DFT results

a learned potential, on a structure that the potential relaxed and DFT didn't predicts that Ti2ZnSi in P4/nmm, #129 has a volume by a learned potential, on a structure that it relaxed and DFT didn't of 15.72 Å³ per atom, a formation energy by a learned potential, on a structure that it relaxed and DFT didn't of -0.276 eV per atom and an energy above rivals by a learned potential, on a structure that it relaxed and DFT didn't of 273 meV per atom.
Measurements on Li3N (hexagonal alpha-Li3N, P6/mmm) find a band gap of 2.18 eV (single crystal, optical measurement). hybrid DFT (HSE06) predicts that β-Li3N in P63/mmc has a theoretical band gap of 2.28 eV.